We ran r²SCAN+D3(BJ) on Sc2AlGaN4 [R3m] and found that its softest optical mode frequency at q = 0 (negative if unstable) is 121.5 cm⁻¹, its average ε∞ is 7.836 and its polarization-averaged long-wavelength refractive index is 2.799.

When Zr4Zn3In [P4/mmm] (fixed Zr4Au3In cell) is calculated with PBEsol, the computed E_gap is 0.00 eV.

We ran SevenNet-l3i5+D3(BJ) (machine-learned potential) on CdCl2-type magnesium dichloride (remark: without LO-TO splitting) and found that its highest phonon wavenumber at q = 0 (without LO–TO splitting) is 331 cm⁻¹.

We ran r2SCAN on KBiS2 [R3m] (at 3 GPa) and found that its lattice parameter along the a axis is 4.020 Å, its lattice parameter c is 22.14 Å, its density is 5.021 g/cm³, its nearest-neighbor distance averaged over all atoms is 2.887 Å and its mean distance between the sulfur site and the 6 closest atoms is 2.971 Å.

When BaPt4Cd [F-43m] ((001) biaxial strain, ε = +1%) is calculated with r²SCAN+SOC, the cell volume per atom is 19.7 Å3/atom.

We ran M06-2X on Ba2Cu2STeSe [Cm] and found that its computed E_gap is 4.07 eV.

As measured, unstrained SiO2 (rutile (stishovite), P42/mnm) has a highest zone-centre phonon of 967 cm⁻¹ (Raman scattering). When silicon dioxide (SiO2) [P6322] ([0001] axis strained uniaxially by +2.4%) is calculated with r2SCAN (remark: without LO-TO splitting), the highest phonon wavenumber at q = 0 (without LO–TO splitting) is 1213 cm⁻¹.

When BaLa2SnO6 [R3] ([0001] axis strained uniaxially by +1.5%) is calculated with RS-DDH, the computed E_gap is 5.47 eV.

When Y2In2Se5S [Cm] is calculated with r²SCAN+D3(BJ)-ATM, the cell volume per atom is 28.3 Å3/atom.

We ran PBEsol on SrLuAuSTe2 [Cmcm] and found that its directional harmonic mean hole mass ⟨1/mh*⟩⁻¹ is 0.230 m₀, its G_VRH is 27.05 GPa, its VRH Young's modulus is 69.30 GPa, its Hill-averaged Poisson ratio is 0.281 and its isotropic aggregate VP is 3.333 km s⁻¹.

When Hf2AuC [R3m] (on the lattice of Nb2AuC) is calculated with r2SCAN, the electron-phonon resistivity at 300 K is 52.9 micro-ohm cm.

We ran r²SCAN+D3(BJ) on WTiMo2S8 [P-6m2] and found that its computed E_gap is 0.00 eV.

When barium hexafluorotitanate (BaTiF6) [Fm-3m] is calculated with HSE06, the computed E_gap is 7.27 eV.

When Hf3Te2Se [R32] is calculated with HISS (remark: without LO-TO splitting), the highest phonon wavenumber at q = 0 (without LO–TO splitting) is 208 cm⁻¹.

We ran HSEsol+SOC on SrPt3Tl2 [P6/mmm] and found that its computed E_gap is 0.00 eV.

When Ca2Au3Ga [Pmm2] is calculated with r2SCAN, the cell volume per atom is 22.2 Å3/atom.

When Sn2AsS [R-3m] is calculated with LDA, the E_f is -0.23 eV per atom.

When V [Im-3m] (+1.5% uniaxial strain along [111], other dimensions held) is calculated with PBEsol, the in-plane ρ0 × λ (⊥ c) is 3.430 10⁻¹⁶ Ω m², the product of resistivity and electron mean free path along the c direction is 3.347 10⁻¹⁶ Ω m², the total energy per atom referenced to zero strain is 2.147 meV/atom and the uniaxial stress (tension positive) is 3.461 GPa.

When Zr3TaNi2 [Fmm2] is calculated with r2SCAN, the lattice parameter along the a axis is 5.126 Å, the length of lattice vector b is 8.911 Å, the lattice parameter c is 9.162 Å, the density is 9.079 g/cm³ and the nearest-neighbor distance averaged over all atoms is 2.658 Å.

We ran PBEsol on Hf2VSi2Ge [Cmmm] (remark: without LO-TO splitting) and found that its highest phonon wavenumber at q = 0 (without LO–TO splitting) is 358 cm⁻¹.

When AlCo3Ge2 [P6/mmm] is calculated with PBEsol+SOC, the magnetization M is 0.03 Bohr magnetons per atom.

When AgInAl3 [I4mm] is calculated with PET-MAD-S 1.6 (machine-learned potential), the cell volume per atom is 19.6 Å3/atom.

When In2Ga3NAs4 [R3m] is calculated with revTPSS (remark: doubtful: it includes the strain energy of another functional's geometry), the E_f is -0.13 eV per atom.

We ran PET-OMAD-S (machine-learned potential) on MgHgTe2 [I-42d] (P = 1 GPa) (remark: without LO-TO splitting) and found that its highest phonon wavenumber at q = 0 (without LO–TO splitting) is 259 cm⁻¹.

We ran HSE06 on Ba2AuSi [R3m] and found that its computed E_gap is 0.00 eV.

When Ti2Pt2GeSi [P-4m2] is calculated with vdW-DF-C09 (remark: doubtful), the average electron effective mass is 0.56 m₀.

When TiPtAg [P4/nmm] is calculated with PBEsol, the softest optical mode frequency at q = 0 (negative if unstable) is 77.67 cm⁻¹.

When NbSi4C5 [P3m1] is calculated with vdW-DF-cx, the N(E) within ~0.2 eV of EF is 0.324 states/eV per atom.

When TiMo5Ge2 [P-4m2] is calculated with MACE-MPA-0 (machine-learned potential), the single-crystal elastic constant C44 is 88.91 GPa, the Hill-averaged Poisson ratio is 0.310, the isotropic aggregate VP is 6.516 km s⁻¹, the transverse sound velocity vt of the polycrystalline aggregate is 3.417 km s⁻¹ and the Debye temperature from elastic constants is 458.4 K.

We ran r2SCAN on Mg2ZnO3 [P4/nmm] and found that its Tr(κL)/3 at 300 K is 15.47 W/m-K, its phonon thermal conductivity κph in the plane normal to c at 300 K is 17.74 W/m-K, its κph ∥ c at 300 K is 10.94 W/m-K and its average lattice thermal conductivity of the isotopically pure crystal at 300 K is 15.91 W/m-K.

We ran DD-RSH-CAM on zinc hexafluorostannate (ZnSnF6) [R-3] ((0001) in-plane biaxial strain of +3%, no out-of-plane cell relaxation) and found that its computed E_gap is 10.80 eV.

In the lab, SrO (Fm-3m) shows a volume of 17.18 Å³/atom (diffraction). When rock-salt strontia is calculated with vdW-DF-cx, the cell volume per atom is 16.9 Å3/atom.